Computed values

Within DFT-PBE, CoAg (space group R-3m) is found to have a net magnetic moment of 0.90 μB/atom.

FeNi (space group P4/mmm) (cell parameters taken from FePd) was studied in DFT-PBEsol, where its net magnetic moment equals 1.74 μB/atom. Experiment gives unstrained Fe0.5Ni0.5 (alloy, Fm-3m) a saturation moment per atom of 1.65 μB (magnetisation).

La2MoN2O2 (space group P-6m2) (at 10 GPa) was studied in DFT-PBE, where its net magnetic moment equals 0.14 μB/atom.

TaReSe3Te (space group P3m1) was studied in SCAN, where its net magnetic moment equals 0.00 μB/atom.

Within DFT-PBEsol, Pb2TiNbO6 (space group P4/mmm) is found to have a net magnetic moment of 0.00 μB/atom.

Within DFT-PBEsol, MnPt3Ni2 (space group P2/m) (remark: doubtful) is found to have a net magnetic moment of 0.56 μB/atom.

Within DFT (r2SCAN), SrCaRu2O6 (space group Imm2) (-1% strain applied along the [100] axis) is found to have a net magnetic moment of 0.40 μB/atom.

FeSbAsS (space group P4/nmm) was studied in DFT-PBE, where its net magnetic moment equals 0.47 μB/atom.

Within DFT-PBE, Mn2AsCl (space group P-6m2) is found to have a net magnetic moment of 0.00 μB/atom.

Mn2FePtNi4 (space group Pmm2) was studied in DFT-PBEsol, where its net magnetic moment equals 1.25 μB/atom.

double perovskite BaLaMn2O6 was studied in DFT (r2SCAN), where its net magnetic moment equals 0.70 μB/atom. Measurements on BaLaMn2O6 (P4/mmm) find a saturation moment per atom of 0.6 μB (A-site ordered perovskite, tetragonal, in 5 T field, magnetization).

Within DFT (LDA), a freestanding sheet of Ge2MoCrTe6 (biaxially strained in plane by -2%) is found to have a net magnetic moment of 0.55 μB/atom.